formula & space group & case & method & remark & result & measured \\
\hline
orthorhombic SiP & #36 & geometry optimized at the r²SCAN+rVV10 level & G₀W₀@r²SCAN & - & computed band gap Eg 2.09 eV & band gap 1.71 eV \\
AlB2-type YB2 & - & - & PET-OMATPES (a learned potential that was trained on r²SCAN), at its own relaxed structure and not DFT's & - & cell volume per atom 12.2 Å^3/atom & volume 11.98 Å³/atom (diffraction) \\
LBO (LiB3O5) & Pna21 & - & BLYP & - & formation energy per atom -2.54 eV atom⁻¹ & formation enthalpy -1113.7 kcal/mol for Li2B6O10 (polycrystal, 298 K, solution calorimetry) \\
BaCuB2O5 & C2 & - & B3LYP & - & unit cell dimension a 6.513 Å; cell length b 9.264 Å; c-axis lattice parameter 4.128 Å; β 96.38 deg & a = 6.485, b = 9.165, c = 3.971 Å (on the paper's own axes) \\
austenitic Ni2MnGa & - & - & AM05 & - & cell volume per atom 11.6 Å^3/atom & - \\
alpha-P4S3 & - & - & GGA-PBEsol & - & formation energy per atom -0.13 eV atom⁻¹ & formation enthalpy -155 kJ/mol (298 K, relative to red phosphorus) \\
AlB2-type MnB2 & P6/mmm & - & RPBE & - & cell volume per atom 7.9 Å^3/atom & volume 7.92 Å³/atom (diffraction) \\
CrBr3 & #148 & - & r²SCAN+D4 & - & net magnetic moment μ 0.75 μ_B/atom & saturation moment per atom 0.7725 μB (SQUID magnetometry) \\
α-SrAl2O4 & - & - & PBE0 & - & cell volume per atom 13.7 Å^3/atom & volume 13.71 Å³/atom (diffraction) \\
danburite (CaSi2B2O8) & - & - & revPBE & - & ε∞ 2.79 & - \\
AlAs & - & r2SCAN-optimized structure & an optimally tuned hybrid with spin-orbit coupling & - & computed minimum direct band gap 3.08 eV & smallest direct gap 3.02 eV \\
HfAu3 & #59 & - & PBE0 & - & unit cell dimension a 4.855 Å; cell length b 6.040 Å; c-axis lattice parameter 4.912 Å & - \\
chalcopyrite CdSiAs2 & - & r2SCAN-optimized structure & r²SCAN with spin-orbit coupling & by independent particles and with the shift to HSE06's gap & ε∞ 10.7 & electronic permittivity 11.6 (in the basal plane) \\
millerite (NiS) & R3m & - & r²SCAN-L & - & unit cell dimension a 9.571 Å; c-axis lattice parameter 3.147 Å & a = 9.61, c = 3.148 Å (millerite) \\
Cs2CuCl4 & Pnma & - & HSE & - & computed band gap Eg 2.70 eV & - \\
RbY(TeO3)2 & Pnma & - & BLYP & - & cell volume per atom 20.7 Å^3/atom & volume 17.90 Å³/atom (298 K, diffraction) \\